First-principles data

indium oxide (In₂O₃) [C2/m], +1.5% axial strain in the [100] direction
functional: r2SCAN
energy relative to the unstrained cell: 0.911 meV/atom
uniaxial stress, positive in tension: 1.595 GPa

Rb2InGaS4 [P2/m]
functional: r2SCAN
remark: doubtful
hole mass (harmonic mean over directions): 0.872 m_e

bismuth oxide (Bi₂O₃) [R3̄c]
functional: HISS+SOC
calculated smallest direct gap: 3.799 eV
experiment: Bi2O3 (β, tetragonal, P-421c): band gap = 2.58 eV

zinc-blende gallium nitride [F4̄3m], biaxially strained by +3% in the (110) plane
functional: PBEsol
remark: without LO-TO splitting
top optical phonon: 516 cm⁻¹
experiment: unstrained GaN (F-43m): highest zone-centre phonon = 552 cm⁻¹

RhCu₂Ga [P4/mmm], +1% axial strain in the [110] direction
functional: SevenNet-0 (machine-learned potential)
energy relative to the unstrained cell: 0.539 meV/atom
uniaxial stress, positive in tension: 1.301 GPa

CsLuSTe [R3m]
functional: r2SCAN
volume: 32.7 Å³ per atom

titanium ditelluride (TiTe₂) [Fd3̄m]
functional: mBEEF
volume: 28.9 Å³ per atom
experiment: TiTe2 (P-3m1): volume = 26.76 Å³/atom (diffraction)

TaNbC₂ [I4₁/amd]
functional: BEEF-vdW
energy of formation: -0.62 eV per atom

CsKSb₂SSe₃ [P1], biaxially strained by -0.75% in the (001) plane
functional: r2SCAN
volume: 36.5 Å³ per atom

TiNbVW [F-43m], +1.5% biaxial strain in the (001) plane, other dimensions held
functional: PET-OMAD-S (machine-learned potential)
lowest optical phonon at the zone centre (negative if imaginary): 138.3 cm⁻¹

K₂Ca₂PAs [P4mm]
functional: DD-r²SCANH
calculated smallest direct gap: 3.078 eV

Sn₂Si₃C₄Ge [P3m1], +1% axial strain in the [112̄0] direction
functional: LDA
density of states within about 0.2 eV of the Fermi level: 0.102 states/eV per atom